{"formula": "Al₃Ga₅P₈", "sg": "No. 160", "xc": "DD-RSH-CAM", "calculated band gap [eV]": 2.2}
{"formula": "TaRb₂SBr₅", "sg": "No. 107", "xc": "OFR2", "calculated band gap [eV]": 1.7}
{"formula": "Sn₂GeSi", "sg": "No. 24", "xc": "vdW-DF-C09", "calculated band gap [eV]": 0.0}
{"formula": "NiCuSb2", "sg": "P-3m1", "case": "-1% biaxial strain in the (11-20) plane", "xc": "HSEsol", "calculated band gap [eV]": 0.0}
{"formula": "Zn₂BeSTeSe", "sg": "No. 5", "xc": "DFT-r2SCAN", "calculated band gap [eV]": 2.2}
{"formula": "AlAgGeSe₄", "sg": "No. 82", "xc": "r²SCAN+D3(BJ)", "calculated band gap [eV]": 1.8, "measured": "AlAgGeSe4 (phase not stated): optical gap 2.02 eV (298 K)"}
{"formula": "Sr₄As", "sg": "No. 221", "case": "at the lattice parameters of Ba₄As", "xc": "DFT-HSE06", "calculated band gap [eV]": 0.0}
{"formula": "ZrS", "sg": "No. 129", "case": "under biaxial strain of +1.6% in the (110) plane", "xc": "DFT-HSE06", "calculated band gap [eV]": 0.0, "measured": "unstrained ZrS (NaCl type, Fm-3m): band gap 0 eV (a metal, no gap)"}
{"formula": "In2GaAlSb4", "sg": "Pm", "xc": "evGW0@r²SCAN", "calculated band gap [eV]": 0.6}
{"formula": "Pt₄TaHf", "sg": "No. 47", "xc": "DFT-HSE06", "calculated band gap [eV]": 0.0}
{"formula": "Zn₂Mg₂BeTe₅", "sg": "No. 160", "xc": "DSH", "calculated band gap [eV]": 3.2}
{"formula": "Ni₈MoCr", "sg": "No. 83", "xc": "LAK", "calculated band gap [eV]": 0.0}
{"formula": "MgTe", "sg": "No. 216", "xc": "TM", "calculated band gap [eV]": 2.8, "measured": "band gap 3.5 eV (quoted in the Experimental column of Table 1)"}
{"formula": "NaRhSe2", "sg": "R-3m", "xc": "DFT-r2SCAN", "calculated band gap [eV]": 0.9}
{"formula": "ZnMg₅S₂Te₄", "sg": "No. 156", "case": "under biaxial strain of +2.4% in the (0001) plane", "xc": "optB86b-vdW+U", "calculated band gap [eV]": 1.7}
{"formula": "Hg₄SSeTe₂", "sg": "No. 38", "xc": "DFT-r2SCAN", "calculated band gap [eV]": 0.0}
{"formula": "BiNaSSe", "sg": "No. 160", "xc": "evGW0@r²SCAN", "calculated band gap [eV]": 2.1}
{"formula": "BiNi₆V", "sg": "No. 123", "case": "under biaxial strain of -2% in the (001) plane", "xc": "HISS", "calculated band gap [eV]": 0.0}
{"formula": "AgCuBeGeSe₄", "sg": "No. 82", "xc": "DFT-HSE06", "calculated band gap [eV]": 0.8}
{"formula": "GaCe₃N", "sg": "No. 221", "xc": "DFT-r2SCAN", "calculated band gap [eV]": 0.0}
{"formula": "V5Pd", "sg": "Cmmm", "case": "at 3 GPa", "xc": "rev-vdW-DF2", "calculated band gap [eV]": 0.0}
{"formula": "InB4NAs4", "sg": "R3m", "xc": "PBE0", "calculated band gap [eV]": 1.7}
{"formula": "rhombohedral perovskite AlBiO₃", "case": "+2.4% equibiaxial strain in (11-20), other strain components zero", "xc": "DFT-HSE06", "calculated band gap [eV]": 4.2}
{"formula": "Mn₃MgSeSTe₂", "sg": "No. 6", "case": "at the lattice parameters of MgCd₃SeSTe₂", "xc": "DFT-r2SCAN", "calculated band gap [eV]": 1.0}